First-principles data

At the r2SCAN meta-GGA level, Ba3Tm4O9 (R32) shows an incompressibility of 118 GPa.
According to r2SCAN meta-GGA, Y3GaS2 (Immm) has an incompressibility of 81 GPa.
At the r2SCAN meta-GGA level, MgGa2 (P6/mmm) shows an incompressibility of 59 GPa.
At the r2SCAN+rVV10 level, BaRh2F12 (P-1) shows an incompressibility of 29 GPa.
According to r2SCAN meta-GGA, HoNbO4 (C2/c) has an incompressibility of 159 GPa. When HoNbO4 (C2/c) is measured, the bulk modulus is 185 GPa (fergusonite, monoclinic, 300 K, high-pressure powder XRD).
At the r2SCAN meta-GGA level, TaNb3Cr8 (P3m1) shows an incompressibility of 247 GPa.
According to r2SCAN meta-GGA, MgZn2Al6 (C2/m) has an incompressibility of 81 GPa.
According to r2SCAN meta-GGA, Ti3Nb3B4 (Amm2) has an incompressibility of 214 GPa.